Simulation summary

Task: estimate the r2SCAN result for Y2Ag2TeSSe2 in Cm (remark: doubtful).
Answer: static permittivity 18

Q: What does PBEsol give for LiSr₂LaSe₄ in P2/m?
A: The static permittivity is 25.

Task: estimate the r2SCAN result for rock-salt SrO in Fm-3m (+0.8% biaxial strain in the (001) plane).
Answer: static permittivity 18
When unstrained SrO (Fm-3m) is measured, the static permittivity is 13.3 (273 K, dielectric measurement at 2 MHz).

Q: What does r2SCAN give for Li₂RaSnSe₄ in I4̄2m?
A: The static permittivity is 9.

Task: estimate the PBEsol result for BaSr₂TiSn₂O₉ in P3m1.
Answer: static permittivity 57

Q: What does PBEsol give for Rb₂NaLiS₂ in P4̄m2?
A: The static permittivity is 10.

Q: What does r2SCAN give for Ga₂AlBP₄ in Amm2 (remark: doubtful)?
A: The static permittivity is 11.

Task: estimate the r2SCAN result for H4PbNCl3 in R3 (at 8 GPa).
Answer: static permittivity 10

Task: estimate the r²SCAN+D3(BJ) result for chalcopyrite MgGeP₂ (+0.8% [001] uniaxial strain).
Answer: static permittivity 11

Task: estimate the PBEsol result for PbN₃Cl in P2₁/m (+2.4% [001] uniaxial strain).
Answer: static permittivity 37

Q: What does r²SCAN+D3(BJ) give for GaSbO₄ in F4̄3m?
A: The static permittivity is 6.

Q: What does r2SCAN give for BeZn₃O₄ in P4̄m2?
A: The static permittivity is 9.

Q: What does r2SCAN give for CaHe₂HfF₆ in Fm3̄m?
A: The static permittivity is 5.

Task: estimate the r2SCAN result for Ba₂CaZn₃O₃S₃ in R3 (-1.5% (0001) biaxial strain).
Answer: static permittivity 11

Task: estimate the r2SCAN result for Y₆MoO₁₂ in R3̄ (+1.5% [112̄0] uniaxial strain).
Answer: static permittivity 30

Q: What does PBEsol give for CdZn₂SSe₂ in Cm (+1% [100] uniaxial strain) (remark: doubtful)?
A: The static permittivity is 10.

Task: estimate the r2SCAN result for InAl3P2As2 in R3m (+2% biaxial strain in the (0001) plane, other dimensions held).
Answer: static permittivity 11

Q: What does r2SCAN give for AlO in Imm2?
A: The static permittivity is 7.

Q: What does r²SCAN+D3(BJ)-ATM give for SrCaMo₂O₈ in I4̄?
A: The static permittivity is 10.

Task: estimate the r2SCAN result for RaSnCl₅F in Cm.
Answer: static permittivity 9

Task: estimate the PBEsol result for InAl₄N₅ in R3̄m.
Answer: static permittivity 23

Task: estimate the PBEsol result for AgLiHgSiS4 in I-4.
Answer: static permittivity 12

Task: estimate the r2SCAN result for MgCdZn₂Se₄ in R3m.
Answer: static permittivity 9

Q: What does PBEsol give for LaSi2TaO8 in I-4?
A: The static permittivity is 22.